We ran r²SCAN on RbAg2Cl3 (Immm) and found that its average volume per atom is 26.7 A^3/atom.
When SrPdTe (I4₁md) is calculated with r²SCAN, the average volume per atom is 27.2 A^3/atom.
We ran HSE on YbBr2 (Pbca) and found that its average volume per atom is 30.9 A^3/atom. As measured, YbBr2 (Pnnm) has a volume of 33.46 Å³/atom (diffraction).
When FeCu₂Al₂In₂ (F222) is calculated with PET-OMat-S (machine-learned potential), the average volume per atom is 16.4 A^3/atom.
When TaV₅W₆ (Immm) is calculated with GGA-PBEsol, the average volume per atom is 14.6 A^3/atom.
When PtNi₂Te₃SeS₂ (P1) is calculated with rev-vdW-DF2, the average volume per atom is 19.9 A^3/atom.
We ran r²SCAN on Y5PtS4 (I4/mmm) and found that its average volume per atom is 22.0 A^3/atom.
We ran r²SCAN on CeAu4ZnGa (I-4m2) and found that its average volume per atom is 18.8 A^3/atom.
When FeAsP (P2/m) is calculated with MS0, the average volume per atom is 13.7 A^3/atom.
When SrCaAuAsO₆ (Cm) is calculated with GGA-PBEsol, the average volume per atom is 12.8 A^3/atom.
We ran PET-OMat-S (machine-learned potential) on W₆Ag (C2/m) and found that its average volume per atom is 16.3 A^3/atom.
When Sc₄HfAl₂ (R-3m) is calculated with PET-OMAD-S (machine-learned potential), the average volume per atom is 20.4 A^3/atom.